First-principles data

Within AM05, CsAlSe$_{3}$ [Cc, #9] ((001)-plane biaxial strain: +1.6%) is found to have a V/N of 34.9 A^3/atom.

Within MACE-MPA-0 (machine-learned potential), LaLuCo2Si2 [Imma] (remark: doubtful: it relaxed to a cell whose proportions differ from the given one's by over 8%) is found to have a V/N of 18.2 A^3/atom.

Within r²SCAN, Ti$_{6}$SnPb [Amm2, #38] is found to have a V/N of 18.1 A^3/atom.

Si$_{3}$C$_{2}$ [Cm, #8] was studied in MEAM (force field) (remark: doubtful: it relaxed to a cell whose proportions differ from the given one's by over 8%), where its V/N equals 11.9 A^3/atom.

Within LDA+U, PbZnBr$_{2}$I$_{2}$ [C2/m, #12] is found to have a V/N of 31.0 A^3/atom.

Within HSE, Mg$_{5}$HgS$_{2}$Se$_{2}$Te$_{2}$ [P1, #1] is found to have a V/N of 27.7 A^3/atom.

In2Te5 [I4/m] (-4.5% biaxial strain in the (001) plane) was studied in HSE12s, where its V/N equals 33.2 A^3/atom. When unstrained In2Te5 (C2/c) is measured, the volume is 35.19 Å³/atom (diffraction).

Within r²SCAN, Pd$_{3}$Cu [I4/mmm, #139] is found to have a V/N of 14.2 A^3/atom.

CdZn$_{2}$HgSeTe$_{3}$ [Cm, #8] ((001)-plane biaxial strain: -1%) was studied in GGA-PBEsol, where its V/N equals 29.3 A^3/atom.

FrRb$_{2}$H$_{3}$ [P-3m1, #164] was studied in r2SCAN+rVV10, where its V/N equals 28.4 A^3/atom.

Within r²SCAN, BaNiZnAs$_{2}$ [I-4m2, #119] is found to have a V/N of 21.2 A^3/atom.

CuGa$_{2}$AsS$_{2}$ [I-4m2, #119] (under uniaxial strain of +2% in the [100] direction) was studied in HISS, where its V/N equals 20.1 A^3/atom.

Within r²SCAN, Ni$_{5}$GeSn [P4/mmm, #123] is found to have a V/N of 13.0 A^3/atom.

Zn$_{2}$Ge$_{2}$P$_{3}$Sb [C2, #5] was studied in LDA, where its V/N equals 20.9 A^3/atom.

B11 TiAg [P4/nmm, #129] was studied in LDA, where its V/N equals 16.0 A^3/atom. In experiments on TiAg (P4/mmm), the volume is 17.17 Å³/atom (diffraction).

Ba$_{3}$Al$_{2}$WO$_{9}$ [P-3m1, #164] was studied in GGA-PBEsol, where its V/N equals 12.2 A^3/atom.